DFT results

crystal & space group & method & volume [Å³ per atom] & measured \\
\hline
Zn$_{5}$Ge & Cmmm, no. 65 & r²SCAN & 15.2 & - \\
CdTlAsTe$_{3}$ & P2$_{1}$/m, no. 11 & r2SCAN+rVV10 & 31.2 & - \\
BiInAg & F$\bar{4}$3m, no. 216 & r2SCAN+rVV10 & 26.4 & - \\
LiICl$_{4}$ & P2$_{1}$/c, no. 14 & r2SCAN+rVV10 & 25.3 & - \\
Fe3B2 & Immm & r²SCAN & 9.0 & - \\
IrLi$_{6}$O$_{6}$ & R$\bar{3}$, no. 148 & r²SCAN & 9.3 & - \\
Pt5RhSe12 & C2/m & r2SCAN+rVV10 & 21.2 & - \\
RhNbTaTi & F$\bar{4}$3m, no. 216 & r²SCAN & 16.1 & - \\
ZrTi2Nb2 & P2/c & r²SCAN & 18.7 & - \\
UNiRbSe$_{3}$ & Cmcm, no. 63 & r2SCAN+rVV10 & 26.6 & - \\
HfSe & I41md & r²SCAN & 19.4 & - \\
LaRu2SiC & Cmcm & r²SCAN & 16.1 & - \\
Ga$_{3}$Ag$_{2}$ & C2/c, no. 15 & r²SCAN & 18.4 & - \\
RbSeO$_{2}$F & P2$_{1}$/m, no. 11 & r²SCAN & 20.2 & - \\
ZnFeLa$_{4}$ & C2/c, no. 15 & r²SCAN & 29.9 & - \\
MgCu2-type Al$_{2}$Ca & - & r²SCAN & 21.2 & volume = 21.49 Å³/atom (diffraction) \\